Compound	Space group	Case	Method	Remark	Result	experimental value
cubic Sn3MgN4	Pm-3m	-	PET-OMat-S (machine-learned potential)	without LO-TO splitting	highest zone-center phonon 394 cm-1	-
tetragonal Ga5IrHf	P4/mmm	-	DFT-HSE06	-	density of states within about 0.2 eV of the Fermi level 0.311 states/eV per atom	-
tetragonal BiScIn	P4/nmm	-	vdW-DF2	-	volume 30.5 Å³/atom	-
tetragonal AuLiRb2H6	I4/mmm	-	DFT-PBEsol	-	density 4.141 g/cm³; mean distance to the nearest neighbour 1.934 Å; lattice constant a 5.617 Å; lattice constant c 9.685 Å; mean distance from the Li site to its 2 nearest neighbours 1.787 Å	-
C10H4N2S2	P21/c	-	r2SCAN+D3(BJ)	-	volume 12.2 Å³/atom	volume = 12.86 Å³/atom (293 K, diffraction)
orthorhombic TiZnCu2Te4	Aem2	-	MACE-MPA-0 (machine-learned potential)	-	formation energy -0.29 eV/atom	-
tetragonal NiPt3	P4/mmm	uniaxial strain ε = +0.8% along [001]	DFT-r2SCAN	-	magnetic moment 0.50 μB/atom	-
CrRu5Si4	P4/mmm	-	optB88-vdW	not the ground state	density of states within about 0.2 eV of the Fermi level 0.406 states/eV per atom; largest spin moment on one atom 2.063 μB	-
Ta4Nb3W	P4/mmm	+0.8% uniaxial strain along [100]	DFT-r2SCAN	-	density of states within about 0.2 eV of the Fermi level 1.224 states/eV per atom; energy relative to the unstrained cell 0.513 meV/atom; uniaxial stress, positive in tension 1.284 GPa	-
hexagonal CoTiGe	P6_3/mmc	-	TM	-	density of states within about 0.2 eV of the Fermi level 0.849 states/eV per atom; energy relative to the P-62m structure 59.52 meV/atom	-
CoCuInSb	P2/m	+0.8% uniaxial strain along [010]	MACE-MPA-0 (machine-learned potential)	-	energy relative to the unstrained cell 0.276 meV/atom; uniaxial stress, positive in tension 0.599 GPa	-
CaZn2As2	P4/nmm	-	DFT-r2SCAN	doubtful	density of states within about 0.2 eV of the Fermi level 0.233 states/eV per atom	-
PbAt2	R-3m	-	rVV10	-	electron effective mass 0.19 m_e	-
monoclinic CdI3	C2	-	DFT-PBEsol	-	formation energy -0.65 eV/atom	-
orthorhombic PtHfGe	Pnma	-	DFT-PBEsol	-	bulk modulus 195 GPa	-
rhombohedral GaFe3Mg2	R-3m	-	DFT-r2SCAN	-	volume 14.9 Å³/atom	-